crystal & space group & case & theory & remark & result & observed \\
\hline
BaO₄H₂ & Pccn & - & r2SCAN & without LO-TO splitting & top optical phonon 2658 cm-1 & - \\
TiReTc₂ & I4/mmm & - & r2SCAN & - & energy of formation -0.32 eV/atom & - \\
ZnMo₃S₄ & P1 & - & HSE06 & - & calculated least direct gap 1.88 eV & - \\
Ti₂PTe₂ & R3̄m & - & r2SCAN & - & volume 23.0 Å³/atom & - \\
ordered BaCd₀.₅Zn₀.₅S₂ & Cm & - & r2SCAN+rVV10 & - & calculated least direct gap 2.41 eV & - \\
MgPdGeO₄ & Imma & - & HSE06 & - & calculated least direct gap 2.82 eV & - \\
RhPS & Pca21 & temperature: 300 & Boltzmann equation in r2SCAN & - & mean lattice thermal conductivity in r2SCAN at 300 K 38.0 W/(m K) & - \\
Cs₂ScBrF₄ & P4/mmm & - & r2SCAN+rVV10 & - & net moment 0.00 μB/atom & - \\
Li₅TiN₃ & Imm2 & - & r2SCAN & - & density 2.44 g/cm³; energy above competing phases 5 meV/atom; cohesive energy 3.98 eV/atom & Li5TiN3 (cubic, Ia-3): density 2.42 g/cm³ (X-ray) \\
Ba₂HgO₃ & Immm & - & r2SCAN+rVV10 & without LO-TO splitting & top optical phonon 438 cm-1 & - \\
K₈OF₃ & R3̄m & - & r2SCAN+rVV10, for the best-conducting or the mean polarisation & - & photon energy at which transitions between bands give an ε2 of 1 for the best-conducting or the mean polarisation 9.54 eV; energy of the lowest plasmon for the best-conducting or the mean polarisation 2.11 eV & - \\
TlTiTaSe₄ & P3m1 & - & PBEsol & - & phonon-limited resistivity at 300 K 100.6 μΩ cm & - \\
rocksaline MgWN₂ & - & - & r2SCAN & - & density 10.13 g/cm³; energy above competing phases -198 meV/atom; cohesive energy 5.89 eV/atom & - \\
LiSi₂N₃ & Cmc2₁ & - & rev-vdW-DF2 & - & calculated band gap 5.13 eV & band gap 6.4 eV (powder) \\
Mo₄S₈I & P2/m & - & r2SCAN+rVV10 & - & highest plasma frequency 3.74 eV; ratio of the highest to the middle plasma frequency 3.5 & - \\
CuScSe2 & P3m1 & - & HSE06+D3 & - & calculated least direct gap 2.27 eV; density 5.49 g/cm³; energy above competing phases 16 meV/atom & CuScSe2 (trigonal, P-3): density 5.39 g/cm³ (X-ray) \\
potassium gallium disulfide & I4̄2d & wavelength: 1064 & at 1064 nm, PBE carried to HSE06's gap by Miller's rule & - & largest phase-matched effective d at 1064 nm 0.00 pm/V; phase-matched d²/n³ at 1064 nm 0.00 pm²/V²; powder's d at 1064 nm 10.57 pm/V; largest d for like polarisations at 1064 nm 14.44 pm/V & - \\
caesium tetrafluoroaluminate & P6̄2m & - & r2SCAN & - & density 4.07 g/cm³; energy above competing phases -15 meV/atom; cohesive energy 4.95 eV/atom & - \\
Sc₂PdAu & Fm3̄m & - & r2SCAN & - & width of the hyperbolic range of photon energy 0.00 eV; chroma C* 28; lightness L* 67; redness a* 19; yellowness b* 21; least plasma energy over polarisations 6.21 eV & - \\
NaBeAlN2 & P2/m & - & HSE06 & - & calculated band gap 3.99 eV & - \\
Rb₂Sr(TeO₃)₂ & R3̄ & - & r2SCAN & - & calculated least direct gap 4.09 eV & - \\
copper(I) borate & R32 & - & HSE06 & - & volume 12.0 Å³/atom & - \\
YPdIn₂ & Cmcm & - & r2SCAN & - & mean absorption of a small sphere in water from 700 to 1350 nm 5.5 μm² per μm³; mean absorption of a small sphere in water from 400 to 700 nm 17.6 μm² per μm³ & - \\
Cu2WSe4 & I-42m & - & r2SCAN & - & mean electron mass 2.11 m_e & - \\